DFT results

We ran HSE06@PBE on AlBNP [P3m1] and found that its calculated band gap is 2.1 eV.

We ran revTPSS on SnSi3 [P3m1] (on the lattice of GeSi3) and found that its density of states within about 0.2 eV of the Fermi level is 0.132 states/eV per atom.

As measured, unstrained ZnSe (zinc blende, F-43m) has a highest zone-centre phonon of 205 cm⁻¹ (powder, 300 K, Raman scattering). We ran Stillinger-Weber (force field) on zinc-blende ZnSe [F-43m] (+2% biaxial strain in the (111) plane) (remark: without LO-TO splitting) and found that its top optical phonon is 331 cm-1.

When beta-MgPd3 [Pm-3m] is calculated with DFT-PBE, the energy of formation is -0.4 eV/atom.

Measurements on CsK2Sb (Fm-3m) at ambient pressure find a band gap of 1.0 eV. We ran DFT-HSE06 on CsK2Sb [Fm-3m] (at 1.5 GPa) and found that its calculated band gap is 1.9 eV.

When Mg4H5F3 [Imm2, #44] is calculated with DFT-PBE, the volume is 11 Å³/atom.

We ran DFT (LDA) on Cs3BrCl2 [P-3m1, #164] and found that its volume is 33 Å³/atom.

When lanthanum oxyselenide [P-3m1, #164] (uniaxial [0001] strain of +2.25%, laterally clamped) is calculated with DFT (LDA), the calculated band gap is 2.0 eV.

When fluorite cerium dioxide (under biaxial strain of +0.75% in the (001) plane) is calculated with MS2, the energy relative to the unstrained cell is 1.547 meV/atom and the mean in-plane stress, positive in tension is 2.987 GPa.

As measured, BaS (Fm-3m) at ambient pressure has a volume of 32.58 Å³/atom (diffraction). We ran WC on NaCl-type barium sulphide (under 3 GPa pressure) and found that its volume is 30 Å³/atom.

As measured, unstrained Li2O (Fm-3m) has a density of 2013 kg/m³ (298 K). When lithia [Fm-3m, #225] (under biaxial strain of -2% in the (001) plane) is calculated with DFT-PBEsol, the density is 2.139 g/cm³, the mean distance to the nearest neighbour is 1.960 Å, the shortest distance from Li to its first shell of neighbours is 1.960 Å, the longest distance from Li to its first shell of neighbours is 1.960 Å and the strain normal to the (001) plane is 0.397 %.

Experiment gives unstrained Mg2CaSb2 (P-3m1) a thermal conductivity of 4.55 W/(m K) (polycrystal, 295 K, laser flash). When Mg2CaSb2 [P-3m1, #164] (under biaxial strain of -0.5% in the (0001) plane) is calculated with PET-OMAD-S+D3(BJ) (machine-learned potential), the mean lattice thermal conductivity at 300 K is 6.377 W/(m K), the lattice thermal conductivity across the c axis at 300 K is 6.196 W/(m K), the lattice thermal conductivity along the c axis at 300 K is 6.737 W/(m K) and the mean lattice thermal conductivity at 300 K with a single isotope of each element is 6.452 W/(m K).

When AgCuAl [P3m1] is calculated with DFT-PBEsol, the density is 7.555 g/cm³, the mean distance to the nearest neighbour is 2.598 Å, the lattice constant a is 2.807 Å, the lattice constant c is 6.390 Å and the mean distance from the Ag site to its 12 nearest neighbours is 2.777 Å.

In experiments on GeTe (R3m), the hole mass is 0.3 m_e (2e+20 carriers per cm³, density-of-states). We ran DFT-PBE on α-germanium monotelluride [R3m, #160] and found that its hole mass (harmonic mean over directions) is 0.126 m_e.

In experiments on ZnF2 (P42/mnm) at ambient pressure, a = 4.715, c = 3.131 Å. In experiments on ZnF2 (tetragonal, P42/mnm) at ambient pressure, the density is 4.9 g/cm³. We ran DFT-PBEsol on rutile zinc difluoride [P42/mnm, #136] (under 3 GPa pressure) and found that its lattice constant a is 4.668 Å, its lattice constant c is 3.117 Å, its density is 5.056 g/cm³, its mean distance to the nearest neighbour is 2.002 Å, its shortest distance from F to its first shell of neighbours is 2.002 Å and its longest distance from F to its first shell of neighbours is 2.029 Å.

When ordered In0.5Al0.5P [P-4m2, #115] (uniaxially strained by -1.2% along [100]) is calculated with PET-OMat-S (machine-learned potential), the energy relative to the unstrained cell is 1.076 meV/atom and the uniaxial stress, positive in tension is -1.235 GPa.